First-principles data

When orthorhombic calcium cadmium oxide (Ca2CdO3) (space group Immm) is calculated with MACE-MPA-0 (machine-learned potential), the volume is 15 Å³/atom.
When In4BP4As (space group I-4m2) (at 1 GPa) is calculated with r2SCAN meta-GGA, the volume is 23 Å³/atom.
When cubic intermetallic IrAg3 (space group Pm-3m) is calculated with vdW-DF-cx, the volume is 16 Å³/atom.
We ran GGA-PBEsol on CsCdClBr2 (space group P21/m) and found that its volume is 34 Å³/atom.
When tetragonal hafnium vanadium tungsten oxide (HfV2WO10) (space group P4) is calculated with GGA-PBEsol, the volume is 13 Å³/atom.
When orthorhombic cesium potassium gold phosphide (CsKAuP) (space group Ama2) is calculated with MACE-MPA-0 (machine-learned potential) (remark: doubtful: it relaxed to a cell whose proportions differ from the given one's by over 8%), the volume is 34 Å³/atom.
We ran HSE06 hybrid DFT on tetragonal SrGe2Bi (space group P4/mmm) and found that its volume is 26 Å³/atom.
When zinc-blende ZnS is calculated with SevenNet-0+D3(BJ) (machine-learned potential), the volume is 20 Å³/atom. In experiments on it, the volume is 20.51 Å³/atom (diffraction).
When α-Zn2V2O7 is calculated with GGA-PBEsol, the volume is 13 Å³/atom. In experiments on Zn2V2O7 (C2/m), the volume is 12.71 Å³/atom (diffraction).
We ran rigid-ion Morse (force field) on fluorite-type SnO2 (space group Fm-3m) and found that its volume is 11 Å³/atom. In experiments on SnO2 (P42/mnm), the volume is 11.97 Å³/atom (diffraction).
When VRu2Zn (space group P4/mmm) (-1% uniaxial strain along [110]) is calculated with PET-MAD-S 1.6 (machine-learned potential), the volume is 13 Å³/atom.
We ran GGA-PBEsol on InBi (space group P4/nmm) and found that its volume is 29 Å³/atom. Experiment gives it a volume of 29.88 Å³/atom (diffraction).